Simulation summary

## orthorhombic CoMo₅Nb₆ (space group Immm)
PET-OMat-S (machine-learned potential) results
compression modulus: 205 GPa

## orthorhombic carbon diselenide (space group Cmce), at 0.5 GPa
rVV10 results
calculated band-gap energy: 1.5 eV

## trigonal GaAlHf₆N (space group P3m1)
DFT-r2SCAN results
enthalpy of formation: -0.6 eV atom⁻¹

## monoclinic Cd₂SrK₂Te₄ (space group C2/m), -1.6% biaxial strain in the (010) plane
PET-OMat-S (machine-learned potential) results
V/N: 37 Å³ per atom

## FeZn7 (space group Fm-3m)
MACE-MPA-0 (machine-learned potential) results
longitudinal wave speed cL in a polycrystal: 4.185 km s⁻¹
vt (polycrystal): 2.095 km s⁻¹
ΘD (elastic): 290.1 K

## orthorhombic RuTiZr₄N₆ (space group Amm2)
TM results
mean density of states in a window of roughly ±0.4 eV centred on EF: 0.402 states/eV per atom

## trigonal Pt₄VSi₅ (space group P3m1)
DFT-r2SCAN results
mean density of states in a window of roughly ±0.2 eV centred on EF: 0.334 states/eV per atom

## triclinic C₄H₁₂F₄O₂S₂Sn₂ (space group P-1), at 1.5 GPa
HISS+SOC results
calculated direct band gap: 5.863 eV

## In3Al2P5 (space group C2/m)
GAM results
mean density of states in a window of roughly ±0.2 eV centred on EF: 0.438 states/eV per atom

## triclinic ordered Al₀.₂₅In₀.₂₅Ga₀.₅P₀.₂₅Sb₀.₇₅ (space group P1), P1 order with 50% unlike pairs
DFT-PBEsol results
enthalpy of formation: -0.1 eV atom⁻¹

## rhombohedral Bi₂CdK₂Rb₂ (space group R-3m)
DFT-HSE06 results
calculated band-gap energy: 0.8 eV

## KMn4As3 (space group P4/mmm)
DFT-PBEsol results
total magnetic moment per atom: 1.1 μB/atom

## C7H4BrNSe (space group P21)
HSE06+BSE results
EB of the lowest-lying direct exciton: 0.810 eV
energy of the lowest optically active exciton: 2.391 eV

## V5B6 (space group Cmmm), +1.2% biaxial strain in the (001) plane
DFT-r2SCAN results
a-axis length: 3.002 angstrom
lattice constant b: 21.40 angstrom
lattice constant c: 3.014 angstrom
ρ_calc: 5.479 g/cm3
mean NN distance: 1.988 angstrom
shortest V–neighbor distance in the first coordination shell: 2.218 angstrom
observed: V5B6 (Cmmm): a = 2.974 Å (quoted experiment, on the paper's own axes)

## LaMnSi (space group P4/nmm)
BLYP results
total magnetic moment per atom: 0.6 μB/atom
observed: saturation moment per atom = 0.08 μB (PbFCl type)

## Re3Pt12Ni (space group P4/mmm)
r2SCAN+rVV10 results
total magnetic moment per atom: 0.4 μB/atom

## tetragonal Cr₂Ca₃O₇ (space group I4/mmm)
DFT-r2SCAN results
remark: not the ground state
mean density of states in a window of roughly ±0.4 eV centred on EF: 0.370 states/eV per atom
spin polarisation near the Fermi level: 99.77 %
highest spin moment of any atom: 1.718 Bohr magnetons

## monoclinic silver carbonate, +2% uniaxial strain along [001], other dimensions held
DFT-r2SCAN results
E_strain: 1.402 meV atom⁻¹
σ_uniaxial (tensile > 0): 2.183 GPa

## orthorhombic Co₆TiGe₅ (space group Cmmm)
PBEsol+DMFT results
maximum long-time d-shell magnetic moment in the paramagnetic phase: 0.363 Bohr magnetons
maximum equal-time d-shell moment: 1.581 Bohr magnetons
quasi-particle mass in units of the bare band mass: 1.590

## trigonal In₃N₂Sb (space group P31m)
DFT-PBEsol results
V/N: 21 Å³ per atom

## monoclinic dibarium trisilicate (space group P2₁), -1.5% biaxial strain in the (001) plane
r2SCAN+D3(BJ)-ATM results
remark: without LO-TO splitting
top zone-centre optical mode: 1170 cm⁻¹

## orthorhombic ordered TiW₀.₅Mo₀.₅S₄ (space group Imm2)
OFR2 results
mean density of states in a window of roughly ±0.4 eV centred on EF: 0.278 states/eV per atom

## monoclinic Pt₂SnSe₆ (space group C2/m), +1% uniaxial strain along [010]
DFT (LDA) results
hole effective mass (harmonic mean over directions): 0.399 m₀

## orthorhombic TiMg₂SiN₄ (space group Pmn2₁), +1% biaxial strain in the (001) plane
HSE06+BSE results
EB of the lowest-lying direct exciton: 0.621 eV
n_BSE(589 nm): 2.416